Calculated properties

With DFT-r2SCAN, we obtain for CaV2In4 [I4/mmm] (remark: not the ground state) a density of states N(E) averaged over approximately E_F ± 0.2 eV of 0.667 states/eV per atom, an electron spin polarization in an energy window around E_F of 3.72 % and a highest spin magnetic moment among all atomic sites of 2.401 μ_B.
With mBEEF, we obtain for rhombohedral Ni3Fe3Cu [R3m] a total magnetic moment per atom of 1.48 μ_B/atom.
With HSEsol, we obtain for rhombohedral Ru7W6 [R-3m] a calculated bandgap of 0.00 eV.
Calculations on tetragonal Ni12Fe3Mn [P4/mmm] (on the lattice of MnPd3Ni12) with DFT-PBEsol yield a total magnetic moment per atom of 1.22 μ_B/atom.
When C10H8Cl2CuI2N2 (P-1) is measured, a = 4.01, b = 8.489, c = 10.14 Å (single crystal, 120 K, single-crystal X-ray diffraction, on the paper's own axes). With r2SCAN+D3(BJ), we obtain for triclinic C10H8Cl2CuI2N2 [P-1] (+0.5% uniaxial strain along [100]) an a-axis lattice constant of 4.057 Å, a cell length b of 8.327 Å, a c-axis lattice parameter of 10.08 Å, a density of 2.693 g/cm3, a ⟨d_NN⟩ of 1.342 Å and a minimum first-shell distance around C of 1.081 Å.
Calculations on orthorhombic In2Sc3N5 [Immm] (+3% biaxial strain in the (100) plane, other dimensions held) with DFT-PBEsol (remark: doubtful) yield a static ε_r of 76.6.
Calculations on orthorhombic Pb3STe2 [Immm] with DFT-PBEsol yield a frequency of the lowest Γ-point optical mode (negative values denote imaginary frequencies) of -72.10 1/cm.
With AM05, we obtain for tetragonal Ga2CS [P-4m2] (on the lattice of Al2CS) a calculated bandgap of 0.29 eV.
Calculations on PbSiAs2 [I-42d] with DFT-HSE06 yield a calculated min. direct gap of 0.490 eV.
With DFT-PBEsol, we obtain for monoclinic AuAgMo16 [C2/m] (on the lattice of Ta16AgAu) a calculated bandgap of 0.00 eV.
Calculations on trigonal Hf4Si2CP [P-3m1] with optB88-vdW yield an average volume per atom of 17.1 A^3/atom.
With MACE-MPA-0 (machine-learned potential), we obtain for tetragonal Ba4PBiO [I4mm] an average volume per atom of 35.6 A^3/atom.
Calculations on rhombohedral AgKCl3 [R-3c] (started as R3c) with DFT-r2SCAN yield a ΔE_f of -1.25 eV per atom.
Calculations on tetragonal Al4C2SSe [I-4] with SOGGA yield an average volume per atom of 15.7 A^3/atom.
Calculations on RuCu3Al4 [P4/mmm] with HSE12s yield a frequency of the lowest Γ-point optical mode (negative values denote imaginary frequencies) of 82.98 1/cm.
With DFT-PBEsol, we obtain for rhombohedral VGaMn3Se8 [R3m] (remark: doubtful) a calculated bandgap of 0.00 eV.